MnTe (Cmc2$_1$, no. 36), +0.8% uniaxial strain along [100]; DFT (PBEsol); lattice constant a: 4.415 Å; lattice constant b: 7.347 Å; lattice constant c: 7.163 Å; density: 5.218 g/cm³; mean distance to the nearest neighbour: 2.655 Å; shortest distance from Te to its first shell of neighbours: 2.655 Å; vs experimental value: unstrained MnTe (hexagonal, P63/mmc): density 6 g/cm³ (298 K)
SrBe$_2$P$_2$ (I4/mmm, no. 139); DFT (PBEsol) (remark: doubtful); hole mass (harmonic mean over directions): 0.189 m_e
Hf2CSn (R3m); DFT (PBEsol); phonon-limited resistivity at 300 K: 14.0 μΩ cm
Mg2ScPb (P4/mmm); DFT (PBEsol); density of states within about 0.2 eV of the Fermi level: 0.406 states/eV per atom; mean Fermi velocity: 6.064 10⁵ m/s; shear modulus (Hill average): 38.55 GPa; Young's modulus (Hill average): 93.52 GPa; elastic constant C11: 99.14 GPa; elastic constant C12: 46.89 GPa
β-cristobalite-type GeO2 (I-42d); DFT (PBEsol) (remark: doubtful: two programs disagree under PBEsol); lattice thermal conductivity along the c axis at 300 K: 7.502 W/(m K); vs experimental value: GeO2 (P42/mnm): thermal conductivity 52.9 W/(m K) (film, 1100 nm, along c, 300 K, time-domain thermoreflectance)
MgZn3Se2Te2 (C2); PBEsol+D3(BJ); mean electron mass: 0.11 m_e
Au$_2$N$_2$C$_2$SO (Pm, no. 6); TPSSh; calculated smallest direct gap: 3.028 eV
WP (P-6m2, no. 187); r2SCAN-L; density of states within about 0.2 eV of the Fermi level: 0.403 states/eV per atom; mean Fermi velocity: 6.456 10⁵ m/s; energy relative to the Pnma structure: -29.45 meV/atom